Within HSEsol, ordered KCl0.5Br0.5 in P4mm is found to have a calculated band gap of 5.08 eV.
Fe2Pt2PdNi3 in Pmm2 ([001] axis strained uniaxially by -4.5%) was studied in r2SCAN, where its calculated band gap equals 0.00 eV.
HfSi4C5 in P3m1 (on the lattice of GeSi4C5) was studied in PBE0, where its calculated band gap equals 2.35 eV.
Fe2CoPd in Pmmm (-0.5% biaxial strain in the (010) plane) was studied in PBEsol, where its calculated band gap equals 0.00 eV.
fluoroperovskite CsCaF3 ((001) in-plane biaxial strain of +2%) was studied in GW (G0W0 from PBE), where its calculated band gap equals 10.35 eV.
Within rev-vdW-DF2, In3As2Sb in Imm2 is found to have a calculated band gap of 0.00 eV.
Measurements on MgGeN2 (Pna21) find a band gap of 4.28 eV (film, optical transmittance). Within PBE0@PBE, MgGeN2 in R-3m is found to have a calculated band gap of 4.34 eV.
YSc6AlN8 in C2/m was studied in LDA (remark: doubtful: the gap is so narrow that the bands may be crossed or inverted), where its calculated band gap equals 0.07 eV.
Within HSE06@PBE, an atomically thin sheet of In6TeS5 (uniaxial Δa/a0 = -1.5%, with a the shortest lattice vector) is found to have a calculated band gap of 2.80 eV.
In experiments on GaSb (P63mc), the band gap is 0.84 eV (nanostructure, monochromated valence EELS onset). Within HSE06, 2H-GaSb is found to have a calculated band gap of 0.27 eV.
Within HSE06, ordered CuIn0.5Ga0.5O2 in P-3m1 (with the lattice vectors of Cu2InAlO4) is found to have a calculated band gap of 2.06 eV.
An atomically thin sheet of ZnAl2Te4 was studied in HSEsol, where its calculated band gap equals 0.00 eV.
Within AM05, RuNi in R-3m ((0001) in-plane biaxial strain of +1.5%) is found to have a calculated band gap of 0.00 eV.
ordered Sn0.75Si0.25O2 in Immm ((001) in-plane biaxial strain of +1.5%) was studied in rSCAN, where its calculated band gap equals 1.79 eV.
Within AM05, Co5Pd in Amm2 ((001) in-plane biaxial strain of -1.5%) is found to have a calculated band gap of 0.00 eV.
Measurements on MnBr2 (P-3m1) find a band gap of 5.1 eV (film, 2 layers, 1.7 K, scanning tunnelling spectroscopy). MnBr2 in C2/m ([010], [001] shear strain component = +4.5%) was studied in LDA, where its calculated band gap equals 1.61 eV.